In the lab, unstrained AgAlO2 (3-layer polytype, R-3m) shows a highest zone-centre phonon of 711 cm⁻¹ (powder, Raman). With r2SCAN, we obtain for delafossite AgAlO2 in R-3m (-1.6% biaxial strain in the (0001) plane) (remark: without LO-TO splitting) a highest optical phonon frequency at Γ of 726 cm-1.
Calculations on Zr4SnPN2 in P-6m2 with HISS yield a calculated VBM–CBM gap of 0.0 eV.
With MACE-MPA-0 (machine-learned potential), we obtain for CoCu5 in P4/mmm a V/N of 12 Å³/atom.
Calculations on Sr2MgIn3 in Cm with r2SCAN+SOC (remark: doubtful: it includes the strain energy of another functional's geometry) yield a ΔHf of -0.5 eV atom⁻¹.
Calculations on GeSi5N8 in F-43m (-1.6% uniaxial strain parallel to [111]) with PET-OMat-S (machine-learned potential) yield a V/N of 9 Å³/atom.
Experiment gives unstrained MgTa2O6 (P42/mnm) a static permittivity of 30.3 (ceramic, at microwave frequencies). Calculations on trirutile-type MgTa2O6 (under biaxial strain of -1.5% in the (001) plane) with PBEsol yield an εs of 31.
Calculations on BaLaAg2Sb2 in P-3m1 with r2SCAN yield a V/N of 29 Å³/atom.
Calculations on LaAu2AgAl2 in P-3m1 with PBEsol yield a V/N of 20 Å³/atom.
As measured, Sn (I41/amd) has a volume of 27.05 Å³/atom (diffraction). Calculations on hexagonal diamond Sn with GFN1-xTB (tight binding) yield a V/N of 35 Å³/atom.
Calculations on InGaPAs in P3m1 (-0.8% biaxial strain in the (10-10) plane) with r2SCANh yield a calculated min. direct gap of 0.952 eV.
Calculations on LiAg4H5 in I4/m with PBEsol yield a ΔHf of 0.1 eV atom⁻¹.
With PET-OMAD-S (machine-learned potential), we obtain for CsI2 in C2/m (under biaxial strain of -2% in the (100) plane) an elastic strain energy of 1.994 meV/atom and a ⟨σ∥⟩ (tension positive) of -0.333 GPa.
Calculations on Cs2Na2CdP2 in R-3m with DD-r2SCANH yield a calculated min. direct gap of 1.984 eV.
Calculations on Ta3NbCr2 in P4/mmm with MS-PBEl yield a ΔHf of 0.0 eV atom⁻¹.
Calculations on Zr2RhNiCu2Al2 in P-4m2 with r2SCAN+rVV10 yield a N(E) within ~0.2 eV of EF of 0.586 states/eV per atom.
Experiment gives unstrained VRh (P4/mmm) a volume of 13.58 Å³/atom (diffraction). With LDA, we obtain for VRh in P2/m (under biaxial strain of -1% in the (001) plane) a V/N of 13 Å³/atom.
With TM, we obtain for B3 BeTe (+0.75% uniaxial strain parallel to [001]) a V/N of 22 Å³/atom.
As measured, unstrained Ni0.5Pt0.5 (alloy, Fm-3m) has an ordered moment of 0.28 μB (for Ni, magnetic diffuse neutron scattering). With LDA, we obtain for PtNi in R-3m (under biaxial strain of -0.5% in the (11-20) plane) a N(E) within ~0.2 eV of EF of 1.649 states/eV per atom, a ⟨vF⟩ of 3.114 10⁵ m/s, a spin polarisation in the vicinity of the Fermi level of -57.99 %, a largest on-site spin moment of 0.726 Bohr magnetons, an elastic strain energy of 0.970 meV/atom and a ⟨σ∥⟩ (tension positive) of -2.301 GPa.
Calculations on Cr2Co in Fd-3m with RPA@r2SCAN (remark: doubtful: it includes the strain energy of another functional's geometry) yield a ΔHf of 0.4 eV atom⁻¹.
With PET-MAD-S 1.6 (machine-learned potential), we obtain for SrSnTe2 in R-3m an elastic stiffness coefficient c44 of 33.98 GPa, a ν_VRH of 0.246, a longitudinal sound speed in the polycrystalline material of 3.526 km s⁻¹, a polycrystalline transverse sound velocity of 2.047 km s⁻¹ and an elastic Debye temperature θD of 206.4 K.
Calculations on LaAuGa2 in R-3m (+3% biaxial strain in (0001), no Poisson relaxation) with PET-MAD-S 1.6 (machine-learned potential) yield a lowest optical phonon frequency at Γ (imaginary shown as negative) of 64.04 cm-1.
Experimentally, Ga2Se3 (Cc) has a volume of 24.56 Å³/atom (diffraction). With LDA, we obtain for beta-Ga2Se3 in Cc a V/N of 24 Å³/atom.
With HSEsol, we obtain for AuCuAl in P3m1 a V/N of 14 Å³/atom.
With rev-vdW-DF2, we obtain for AlSbSiSe in P3m1 (remark: doubtful: two programs disagree under rev-vdW-DF2) a calculated VBM–CBM gap of 0.9 eV.